IrNiCu2 (space group Pmm2) by MACE-MPA-0 (machine-learned potential) → G_VRH 65.79 GPa, VRH Young's modulus 175.1 GPa, VRH Poisson's ratio 0.331, longitudinal wave velocity of the polycrystalline aggregate 4.540 km s⁻¹, shear sound speed (polycrystalline) 2.284 km s⁻¹, θD^el 329.1 K
CaMg2Sb2 (space group P-3m1), +2.4% biaxial strain in the (10-10) plane by GGA-PBEsol → ΔE vs. the undeformed cell 7.762 meV per atom, direction-averaged in-plane stress σip (positive for tension) 1.804 GPa
rhombohedral manganese magnesium selenide (MnMgSe2) (space group R3m) by r²SCAN (remark: not the ground state; doubtful: it includes the strain energy of another functional's geometry) → heat of formation -1.18 eV per atom
bcc nickel by GGA-PBE → cell volume per atom 11.0 Å³/atom [lab value: Ni (Fm-3m): volume 10.94 Å³/atom (diffraction)]
tetragonal ordered Ge0.75Si0.25 (space group P-4m2), +0.75% [100] uniaxial strain by PET-OMat-S (machine-learned potential) → ΔE vs. the undeformed cell 0.463 meV per atom, uniaxial tensile stress (negative in compression) 0.875 GPa
Co3NiSi8 (space group Pmmm) by GGA-PBEsol → cell volume per atom 12.6 Å³/atom
CdSn5O6 (space group P4mm) by vdW-DF-C09 → cell volume per atom 17.3 Å³/atom
tetragonal hafnium tantalum oxide (HfTaO4) (space group P4/mmm) by LDA (VWN) → electronic density of states near the Fermi level (within about 0.2 eV) 0.718 states/eV per atom
orthorhombic BaSrCa2Sn2 intermetallic (space group Pmn2_1) by GGA-PBE (remark: doubtful: it includes the strain energy of another functional's geometry) → heat of formation -0.67 eV per atom
trigonal lanthanum scandate (space group P3m1) by PBE0 → computed bandgap 5.92 eV [lab value: LaScO3 (Pnma): band gap 6.0 eV (onset of optical conductivity)]
wurtzite beryllium selenide, +1.5% biaxial strain parallel to (0001) by GGA-PBE → computed direct gap Eg,dir 3.828 eV [lab value: unstrained BeSe (zincblende, F-43m): smallest direct gap 5.5 eV (direct gap at zone centre)]
Mg3P2 (space group Pn-3m) by GGA-PBE → cell volume per atom 21.9 Å³/atom [lab value: volume 20.75 Å³/atom (diffraction)]
manganese bismuth telluride (MnBi2Te4), two-dimensional (2D) nanosheet by TPSS → magnetic moment 0.71 μ_B/atom
monoclinic ordered Mo0.5W0.5S2 (space group C2/m), biaxially strained by +1% in the (100) plane, cell otherwise fixed by GFN1-xTB (tight binding) → effective mass of electrons 0.76 m_0
triclinic zirconium hafnium titanium oxide (Zr2HfTiO8) (space group P1), -0.5% biaxial strain parallel to (100) by DFT-LDA → ΔE vs. the undeformed cell 0.804 meV per atom, direction-averaged in-plane stress σip (positive for tension) -2.017 GPa
hexagonal TiWCS (space group P-6m2) by PET-OMat-S (machine-learned potential) → softest optical mode frequency at q = 0 (negative if unstable) 61.88 cm⁻¹